DFT results

Calculations on TiCo3Zn2 in P4/mmm, No. 123 with PET-OMat-S (machine-learned potential) yield a lowest optical phonon at the zone centre (negative if imaginary) of 130.2 cm⁻¹. Calculations on Cd2Zn in C2/m, No. 12 with mTASK yield a density of states within about 0.2 eV of the Fermi level of 0.260 states/eV per atom. When unstrained Mg2GeO4 (Fd-3m) is measured, the highest zone-centre phonon is 777 cm⁻¹ (powder, Raman). Calculations on spinel magnesium orthogermanate (+3% uniaxial strain along [001]) with HSE06 (remark: without LO-TO splitting) yield a highest zone-center phonon frequency of 772 cm⁻¹. Calculations on V2ZrS5Te in P3m1, No. 156 with SOGGA yield a net magnetic moment of 0.2 μB per atom. In experiments on unstrained BiVO4 (I41/amd), a = 7.305, c = 6.463 Å (300 K, synchrotron powder XRD). In experiments on unstrained BiVO4 (dreyerite, I41/amd), the density is 6.25 g/cm³ (X-ray). Calculations on tetragonal zircon BiVO4 in I41/amd (+1.5% uniaxial strain along [001]) with r²SCAN yield a lattice constant a of 7.271 Å, a lattice constant c of 6.551 Å, a density of 6.212 g/cm³, a mean distance to the nearest neighbour of 1.830 Å, a shortest distance from Bi to its first shell of neighbours of 2.375 Å and a longest distance from Bi to its first shell of neighbours of 2.544 Å. With r²SCAN, we obtain for GaAl3P2Bi2 in R3m, No. 160 a formation energy of -0.2 eV per atom. With HSE06, we obtain for Lu2RuNi3 in R-3m, No. 166 (remark: without LO-TO splitting) a highest zone-center phonon frequency of 278 cm⁻¹. With r²SCAN, we obtain for ZnCd2STe2 in P3m1, No. 156 a calculated band gap of 0.3 eV. Calculations on CrTi2SiC4 in P3m1, No. 156 with PET-OMat-S (machine-learned potential) yield a volume of 12 Å³ per atom. With PBEsol, we obtain for CdAsO2Cl in P2_1/m, No. 11 a mean electron effective mass of 0.77 electron masses. With HSE06, we obtain for Sr2Sn in Fm-3m, No. 225 a calculated band gap of 0.9 eV. Calculations on Ag2ZnSiTe4 in I-4 with r²SCAN yield a density of 5.693 g/cm³, a mean distance to the nearest neighbour of 2.618 Å, a lattice constant a of 6.334 Å, a lattice constant c of 11.92 Å and a mean distance from Ag to its 4 nearest neighbours of 2.793 Å. Calculations on CsN2 in I4/mmm, No. 139 (on the lattice of CsO2) with HSE06 yield a calculated band gap of 0.0 eV. Calculations on rock-salt ZrN in Fm-3m (+4.5% shear strain between [001] and [110]) with AM05 yield a density of states within about 0.2 eV of the Fermi level of 0.313 states/eV per atom, a mean Fermi velocity of 10.38 10⁵ m/s and a shear stress of 5.174 GPa. Calculations on Ca3AlGa2Si2NbO14 in C2 (+1% uniaxial strain along [100]) with r²SCAN yield a lowest optical phonon at the zone centre (negative if imaginary) of 58.65 cm⁻¹, a mean electronic relative permittivity of 3.284 and a long-wavelength refractive index (mean over directions) of 1.812. As measured, TiO2 (P42/mnm) has a highest zone-centre phonon of 24.78 THz, or 826.6 cm⁻¹ (rutile, B2g mode, Raman scattering). With PBEsol, we obtain for rutile titanium dioxide in P4_2/mnm, No. 136 (remark: without LO-TO splitting) a highest zone-center phonon frequency of 795 cm⁻¹. Calculations on RbK2ScCl6 in R-3, No. 148 (+1.5% uniaxial strain along [11-20], other dimensions held) with LDA yield an energy relative to the unstrained cell of 0.806 meV/atom and a uniaxial stress, positive in tension of 0.569 GPa. Calculations on Mg6RhIn2 in P-62m, No. 189 with vdW-DF-cx yield a volume of 21 Å³ per atom. Calculations on GeSi5 in C2/m (on the lattice of SnSi5) with r²SCAN yield a calculated band gap of 0.8 eV. Calculations on Nb2Ni3Co in R-3m with HSE06 yield an elastic constant C33 of 380.7 GPa, an elastic constant C44 of 95.86 GPa, a Poisson's ratio (Hill average) of 0.342, a longitudinal speed of sound in a polycrystal of 6.096 km/s, a transverse speed of sound in a polycrystal of 2.985 km/s and an elastic Debye temperature of 429.6 K. With HSE06, we obtain for Ge2C3 in C2/m a volume of 11 Å³ per atom. With r²SCAN+SOC, we obtain for CsAg2F3 in Immm, No. 71 a formation energy of -1.7 eV per atom. Calculations on Pb3SSe2 in I4/mmm, No. 139 with HSE06 yield a volume of 28 Å³ per atom. When V2CGe (P63/mmc) at ambient pressure is measured, the resistivity is 21 μΩ cm (295 K) and the resistivity is 36 μΩ cm (300 K). Calculations on V2CGe in P6_3/mmc, No. 194 (at 6 GPa) with PBEsol yield a resistivity from phonons at 300 K (in the basal plane) of 19.36 μΩ cm, a resistivity from phonons at 300 K (along c) of 25.20 μΩ cm, an electron-phonon coupling constant λ of 0.427 and an electrons' mean free path at 300 K of 5.247 nm. With LAK, we obtain for Cs2TiSe3 in Cmcm, No. 63 (-1% biaxial strain in the (010) plane) a calculated band gap of 1.3 eV. As measured, ZrSiO4 (I41/amd) has a static permittivity of 12 (tetragonal). Calculations on zircon (ZrSiO4) with PBEsol yield a static dielectric constant of 13. With PET-MAD-S 1.6 (machine-learned potential), we obtain for SrAgGaN in P4/nmm a bulk modulus of 71 GPa. Calculations on Zn5S3SeTe in Imm2 with r²SCAN yield a lattice constant a of 3.966 Å, a lattice constant b of 3.966 Å, a lattice constant c of 27.78 Å, a density of 4.786 g/cm³ and a mean distance to the nearest neighbour of 2.393 Å. With PBEsol, we obtain for MnCo2Sn4 in R-3m, No. 166 a formation energy of 0.0 eV per atom. With LDA, we obtain for Pb3SnSTe3 in R3m, No. 160 (remark: without LO-TO splitting) a highest zone-center phonon frequency of 186 cm⁻¹. Calculations on Al4Sb3As in P2_1, No. 4 with r²SCAN+D4 yield a formation energy of -0.2 eV per atom. With r²SCAN, we obtain for Cu3Te2 in P-3m1, No. 164 a resistivity at 300 K of 20 μΩ cm.